First-principles data

Within r2SCAN meta-GGA, the (100) surface of Fe2PdPt (P4/mmm) is found to have a surface energy per unit area of 2.13 J/m2.
the gallium bismuth antimonide Ga₈Bi₃Sb₅ (Pm) was studied in r2SCAN+rVV10, where its compression modulus equals 51 GPa.
The (010) facet of Ag₂Hg₂InAsSe₆ (Cm) was studied in r2SCAN+rVV10, where its ionisation energy equals 5.52 eV.
CdGa₄ON₄ (R3m) (temperature: 300) was studied in r2SCAN meta-GGA, where its c-axis lattice thermal conductivity at room temperature from the Boltzmann transport equation with r2SCAN equals 8.83 W m-1 K-1.
Ba2Cu2O5 (Pna21) was studied in r2SCAN+U, where its magnetic moment equals 0.00 μB per atom.
The (331) facet of Li₂PdAg intermetallic (Fm-3m) was studied in r2SCAN meta-GGA, where its work function Φ equals 3.49 eV.
Ca₃Lu₂Ta₂Mo₃O₂₀ (P2/c) was studied in HSE06 hybrid DFT, where its calculated E_g^dir equals 4.84 eV, its volumetric mass density equals 6.33 g/cm3 and its energy relative to competing phases equals 17 meV atom⁻¹.
Within r2SCAN meta-GGA, the (01-15) facet of nickel beryllium silicide Ni₃Be₂Si₂ (R3m) (no spin) is found to have a surface energy per unit area of 1.70 J/m2.
the lithium rhodium hydride Li₆RhH₈ (Fm-3m) was studied in anisotropic Eliashberg theory in r2SCAN, where its anisotropic Eliashberg T_c (r2SCAN) equals 0.0 K.
HfZrOs₂ intermetallic (Fm-3m) was studied in r2SCAN meta-GGA, where its V/N equals 17.3 Å^3/atom.
Within DFT (PBEsol), MgZn2Sb3 (P21/c) (temperature: 300) is found to have a largest eigenvalue of the κ_l tensor at room temperature (Peierls–Boltzmann equation, DFT-PBEsol) of 0.88 W m-1 K-1, a PBEsol-BTE mean phonon thermal conductivity at room temperature neglecting phonon-isotope scattering of 0.81 W m-1 K-1, a relative contribution of four-phonon processes to the scattering of heat-carrying modes at room temperature, from the Boltzmann transport equation with the PBEsol functional of 20.2 %, a PBEsol BTE phonon MFP at 50% thermal conductivity accumulation at room temperature of 35.2 nm, a phonon thermal conductivity in the a direction at room temperature from the BTE with PBEsol force constants of 0.81 W m-1 K-1 and a κ_ph,b (300 K, PBEsol BTE) of 0.79 W m-1 K-1.
Within r2SCAN meta-GGA, YGa₂ intermetallic (P6/mmm) is found to have an E_form of -0.77 eV atom⁻¹. In experiments on YGa2 (P6/mmm), the formation enthalpy is -204 kJ/mol (give or take 0.024, by direct synthesis calorimetry).
Within r2SCAN meta-GGA, RbKBaYSe₃I (P2₁/m) is found to have a calculated electronic band gap of 2.40 eV.
Within r2SCAN meta-GGA, Sc3SnN (Pm-3m) is found to have a shear modulus of 83 GPa and a Young's modulus of 201 GPa.
Within r2SCAN meta-GGA, PaMn2 (Fd-3m) is found to have a shear modulus of 79 GPa and a Young's modulus of 181 GPa.
Within an optimally tuned hybrid (PBE-based, with a spin-orbit correction), NaBiCl4 (P2/c) is found to have a calculated band gap indirectness (E_dir − E_g) from the optimally tuned hybrid of 0.28 eV.